We ran HSE06@PBE on SrYGaO4 (I4mm) (16 GPa) and found that its calculated smallest direct gap is 6.014 eV.
We ran HSE06@PBE on fluorite CdF2 (Fm-3m) (-4.5% uniaxial strain along [110], other dimensions held) and found that its calculated smallest direct gap is 5.640 eV. In experiments on unstrained CdF2 (Fm-3m), the smallest direct gap is 8.7 eV.
We ran HSEsol on LiCoOSe (R3m) and found that its calculated smallest direct gap is 3.249 eV.
We ran PBE0@PBE on rhombohedral KNbO3 (R3m) and found that its calculated smallest direct gap is 5.496 eV.
We ran GW (G0W0@PBE) on coccinite (HgI2) and found that its calculated smallest direct gap is 2.024 eV. As measured, it has a band gap of 2.13 eV (300 K).
We ran DFT (LDA) on SnSiO4 (P21/c) (uniaxial strain ε = +1% along [100]) and found that its calculated smallest direct gap is 1.871 eV.
We ran PBE0@PBE on MgZn3SSe3 (Pm) (-1% biaxial strain parallel to (001)) and found that its calculated smallest direct gap is 3.366 eV.
We ran HSE06@PBE on CdSnO2 (P4mm) and found that its calculated smallest direct gap is 1.458 eV.